{"compound": "B1 PbS", "system": "+1% (110) biaxial strain", "experiment": "unstrained PbS (Fm-3m): volume 26.15 Å³/atom (diffraction)", "method": "r²SCAN", "volume [Å³ per atom]": 27.0}
{"compound": "ZrCo2Al", "space_group": "Pm-3m", "method": "EAM (force field)", "volume [Å³ per atom]": 14.9}
{"compound": "CaYPd₄Si₂P₂", "space_group": "P4mm", "system": "+2% uniaxial deformation along [110]", "method": "PET-OMat-S (machine-learned potential)", "volume [Å³ per atom]": 17.2}
{"compound": "intermetallic Sc₂Fe₂Al", "space_group": "Immm", "method": "HSE", "remark": "doubtful", "volume [Å³ per atom]": 18.1}
{"compound": "intermetallic Nb₂CoAl₄", "space_group": "Cm", "system": "magnetic moments reversed on every other (010) plane", "method": "r²SCAN", "volume [Å³ per atom]": 15.4}
{"compound": "cadmium mercury telluride (Cd₂Hg₃Te₅)", "space_group": "I4̄m2", "method": "Stillinger-Weber (force field)", "volume [Å³ per atom]": 33.8}
{"compound": "intermetallic Au₅In₂", "space_group": "Cccm", "method": "PET-OMat-S (machine-learned potential)", "volume [Å³ per atom]": 19.7}
{"compound": "MgC2", "space_group": "I4/mmm", "method": "PET-OMAD-S (machine-learned potential)", "volume [Å³ per atom]": 12.0}
{"compound": "C₇H₃F₂N", "space_group": "P2₁/m", "system": "pressure: 1.5 GPa", "experiment": "C7H3F2N (P21/m) at ambient pressure: volume 11.80 Å³/atom (172 K, diffraction)", "method": "r²SCAN+D3(BJ)-ATM", "volume [Å³ per atom]": 10.3}
{"compound": "CsCl-type CoSi", "system": "+1.6% uniaxial deformation along [001]", "method": "r²SCAN", "volume [Å³ per atom]": 10.6}
{"compound": "C₁₀H₁₀Br₆IN₂P", "space_group": "C2/m", "system": "pressure: 2 GPa", "method": "r²SCAN+D3(BJ)", "volume [Å³ per atom]": 14.2}
{"compound": "C₆H₁₀S₂", "space_group": "P2₁/c", "system": "+1.5% (001) biaxial strain", "method": "r²SCAN+D3(BJ)", "volume [Å³ per atom]": 10.7}
{"compound": "Cs3TaSe3Te", "space_group": "Cmc21", "method": "r²SCAN", "volume [Å³ per atom]": 43.3}
{"compound": "C₃H₉ClSn", "space_group": "P2₁/m", "system": "pressure: 2 GPa", "method": "r²SCAN+D3(BJ)", "volume [Å³ per atom]": 10.0}
{"compound": "aluminum oxide (Al₂O₃)", "space_group": "Pnma", "experiment": "Al2O3 (R-3c): volume 8.47 Å³/atom (300 K, diffraction)", "method": "r²SCAN", "remark": "doubtful: a label or description may not fit the structure that was computed", "volume [Å³ per atom]": 10.6}
{"compound": "intermetallic NiAu₅In₂", "space_group": "Pmm2", "method": "GGA-PBEsol", "volume [Å³ per atom]": 17.0}